Calculated properties

Zn2HfTiN4 (Pm), (010) surface
functional: HSE06, with the vacuum from r2SCAN+rVV10
HSE06 ionisation potential (IP): 4.63 eV
EA (HSE06, most stable surface): 1.99 eV

Al2O3: α-Al2O3 with 1 Hf added, and 1 Al and 2 O removed, in charge state +1, structure 4fbc76
functional: our DFT code (PBEsol)
E − E_initial: 0.00 eV

hexagonal PbRhTb (11-21) (P-62m)
functional: PET-MAD
ΔE_ads of undissociated CH4 (relaxed and computed with an ML potential): -0.38 eV
co-adsorption energy of neighbouring CH4 fragments from a machine-learning interatomic potential at its own optimised geometries: 0.05 eV

tetragonal F4ITl (P4/m)
functional: vdW-DF-cx
ΔH_f: -1.56 eV atom⁻¹

osbornite (titanium nitride)
functional: r2SCAN
majority-minus-minority spin polarisation of the current: 0.0 %

tetragonal AuHf2Pd5 (P4/mmm)
functional: r2SCAN
ρ_calc: 13.90 g/cm3
energy relative to competing phases: 113 meV atom⁻¹
atomization energy per atom: 5.29 eV atom⁻¹
Fermi-level density of states: 0.85 per eV per atom

Ra2HgP2 (Ibam)
functional: r2SCAN+rVV10
ΔH_f: -0.83 eV atom⁻¹

GaSe, doped with 10^17.56 cm⁻³ Cd, grown at 900 °C with anion share 0.84 and 10^−2.5 bar of hydrogen
functional: VASP (PBEsol)
log10 hole carrier concentration (cm-3): 17.11
log10 of the compensating charge density in cm⁻³: 17.28
supersaturation of the dopant: -0.301 eV

Ag/Ag(100) at −2% strain, 210 K and 0.1 ML/s
functional: VASP (PBE)
step-descent barrier: 0.560 eV
log₁₀ of the surface density of islands in 1/cm²: 13.13
uncoated seed fraction at a nominal thickness of 1 ML: 29.0 %
fraction of atoms incorporated into the seed layer by exchange: 0.0 %

methylmethoxysilane at a temperature of 200 °C
functional: B3LYP-D3(BJ)
E_TS(oxide): 0.83 eV
energy change for the reaction on oxide: -0.24 eV

hexagonal B10Ta4Zr (P-6m2)
functional: r2SCAN
ρ_calc: 10.38 g/cm3
energy relative to competing phases: 35 meV atom⁻¹
atomization energy per atom: 7.40 eV atom⁻¹
Fermi-level density of states: 0.09 per eV per atom

cubic LaPd (110) (Pm-3m)
functional: PBE
surface energy: 0.70 J m-2

cubic GaMgPd2 (Fm-3m)
functional: r2SCAN
computed band gap: 0.00 eV

monoclinic F9K4O4PTi2 (P21/c)
functional: r2SCAN
computed band gap: 3.63 eV

Li2NH (Cmcm)
functional: PET-MAD, harmonic (on a structure that the potential relaxed and DFT didn't)
MLIP-predicted lowest ω_opt(Γ) (< 0 if imaginary): 180 1/cm
MLIP highest zone-center phonon frequency without the non-analytical correction: 3323 1/cm
minimum phonon frequency over cell-doubling q-points with a machine-learned interatomic potential (negative values denote imaginary frequencies): 118 1/cm
wavenumber of the largest imaginary mode from a machine-learned force field (written as negative, 0 if absent): 0 1/cm
upper limit of the phonon spectrum predicted by an ML potential: 3345 1/cm
MLIP-predicted mean phonon wavenumber: 708 1/cm
expt.: Li2NH (low-temperature ordered anti-fluorite superstructure, Fd-3m): highest zone-centre phonon 3180 cm⁻¹ (powder, Raman microscopy)

monoclinic Li4Po6Sc5Te4 (001) (C2/m)
functional: r2SCAN+rVV10
surface energy: 0.40 J m-2

orthorhombic Cu2GeS4Tl2 (Ibam)
functional: HSE06+D3
average volume per atom: 20.7 Å^3/atom

orthorhombic cobalt monoboride (111) (Cmcm), NSP calculation
functional: r2SCAN
work function: 5.33 eV

B2 InY
functional: PBEsol
average volume per atom: 25.4 Å^3/atom
expt.: volume 27.65 Å³/atom (diffraction)

Mo3Se2Br2 (P-1)
functional: r2SCAN+rVV10
computed band gap: 1.47 eV

orthorhombic Cu4RhZn (131) (Cmmm)
functional: RPBE
E_ads(dissociated CH4, adjacent fragments, RPBE): 0.58 eV

rhombohedral Mg2P2Se6 (R-3)
functional: HSE06
computed E_g^dir: 3.01 eV

tetragonal C2NiU (P4/nmm)
functional: r2SCAN
net magnetic moment μ: 0.46 μB/atom

VV (q = 0) in zinc-blende SiC with Ge and Sn on the cap and back sites, respectively, and strain components (+1.2%, −1%, +0.5%)
functional: VASP (PBE)
D value: 1535 MHz
a_iso(¹³C) at C1: 70.8 MHz
¹³C hyperfine dipole–dipole term b at the C1 position: 19.2 MHz

trigonal Cl2O3Si2 (P321)
functional: optB86b-vdW
ρ_calc: 1.81 g/cm3
energy relative to competing phases: 40 meV atom⁻¹

cubic CuLiSb (110) (F-43m)
functional: r2SCAN
work function: 4.40 eV

KCaH3 (Pm-3m)
functional: r2SCAN
hydrogenic donor ionization energy E_D: 50.06 meV
donor Bohr radius: 8.5 Å
total (electronic + ionic) dielectric constant ε_0 for screening of a point charge: 17.4

CaPd6Bi (Fm-3m), interstitial H
functional: r2SCAN
binding energy for single-H insertion: 0.27 eV
effective volume of one added hydrogen atom: 2.3 Å3
change in total magnetic moment of the cell on adding one H atom: 0.00 μ_B

Ru: the Ru(0001) surface with 3 N and 3 H added, and 1 Ru removed, structure 2b33dc
functional: our DFT code (PBEsol)
E − E_initial: -1.08 eV

cubic perovskite barium zirconate (110)
functional: r2SCAN+rVV10
surface energy: 1.61 J m-2

Si: the Si(001) surface with 1 C, 2 Cl and 1 Si added, structure 527c52
functional: r2SCAN
E − E_initial: -0.72 eV

cubic O12PbRb4U3 (Im-3m)
functional: r2SCAN
net magnetic moment μ: 0.00 μB/atom